Experiment gives HfTiO4 (orthorhombic alpha-PbO2 type, disordered, Pbcn) a formation enthalpy of -2034 kJ/mol (powder, 298 K, oxide-melt solution calorimetry with tabulated oxide enthalpies). Within GGA-PBEsol, ordered Hf0.5Ti0.5O2 (#31) is found to have an energy of formation of -3.28 eV per atom.
Within PET-OMat-S (machine-learned potential), In6As5Sb (#156) (-1.5% biaxial strain in the (11-20) plane) is found to have a volume of 30.2 Å³ per atom.
Within r²SCAN, YScGa2O6 (#164) (-3% biaxial strain in the (10-10) plane) is found to have a hole mass (harmonic mean over directions) of 1.158 m_e, an energy relative to the unstrained cell of 19.44 meV/atom and a mean in-plane stress, positive in tension of -9.001 GPa.
Within r²SCAN, Ag2PbGeTe4 (#40) (remark: doubtful) is found to have a hole mass (harmonic mean over directions) of 0.318 m_e.
magnesium metatitanate (MgTiO3) (#99) (at 10 GPa) was studied in SCAN, where its hole mass (harmonic mean over directions) equals 1.458 m_e.
SrHfP2 (#166) (at 0.5 GPa) was studied in GGA-PBEsol, where its density of states within about 0.2 eV of the Fermi level equals 0.155 states/eV per atom and its mean Fermi velocity equals 5.993 10⁵ m/s.
Within r²SCAN, HgMn2O4 (#70) is found to have a net moment of 0.00 μB per atom.
pyrite-type rhodium diselenide was studied in LDA, where its density of states within about 0.4 eV of the Fermi level equals 0.669 states/eV per atom.
LiAgGa2 (#225) was studied in GGA-PBEsol, where its energy of formation equals -0.19 eV per atom.
Within GGA-PBEsol, Ba2ZnMoO6 (#225) (at 12 GPa) is found to have a volume of 12.2 Å³ per atom.
When GaN (P63mc) is measured, the volume is 11.52 Å³/atom (diffraction). Within GFN1-xTB (tight binding), GaN (P-6m2) is found to have a volume of 11.7 Å³ per atom.
ScInN2 (P3m1) was studied in PET-MAD-S 1.6 (machine-learned potential), where its energy of formation equals -1.02 eV per atom.
Measurements on Fe2MoO4 (inverse spinel, Fd-3m) find a saturation moment per atom of 0.0257 μB (0 K). Within r²SCAN, molybdenum ferrite (Fe2MoO4) (#74) is found to have a net moment of 0.29 μB per atom.
Ni2GeSi (Pmm2) (+1% biaxial strain in the (001) plane) was studied in GGA-PBEsol, where its density of states within about 0.2 eV of the Fermi level equals 0.315 states/eV per atom, its mean Fermi velocity equals 5.787 10⁵ m/s and its mean in-plane stress, positive in tension equals 2.758 GPa.
Within HSE, BaSr2Zr3O9 (P-3m1) is found to have a calculated smallest direct gap of 4.979 eV.
Hf3GeO8 (#221) was studied in r²SCAN, where its calculated band gap equals 0.00 eV.
ZrSnCl6 (#162) was studied in optB88-vdW, where its volume equals 29.9 Å³ per atom.
Within GGA-PBE, a freestanding sheet of HfSTe (on the lattice of MoSTe) (remark: doubtful) is found to have a work function of 5.15 eV.
VCoSi (#216) was studied in revPBE, where its mean electron mass equals 0.36 electron masses.
Co3NiFe4 (Im-3m) (-4.5% uniaxial strain along [001]) was studied in LDA, where its net moment equals 2.05 μB per atom.
Experiment gives OsSi (P213) a band gap of 0.34 eV (direct). B20 osmium monosilicide was studied in HSE06@PBE, where its calculated band gap equals 1.03 eV.
Within GGA-PBE, HfTaMoC3 (#5) is found to have a volume of 11.3 Å³ per atom.
Within GGA-PBE, V2NbTa2C5 (#8) (+1.2% shear strain between [100] and [010]) is found to have a mean distance to the nearest neighbour of 2.119 Å, a shortest distance from Ta to its first shell of neighbours of 2.102 Å and a longest distance from Ta to its first shell of neighbours of 2.316 Å.
Ti3SiSe8 (#12) was studied in GFN1-xTB (tight binding), where its lowest optical phonon at the zone centre (negative if imaginary) equals 77.36 cm⁻¹.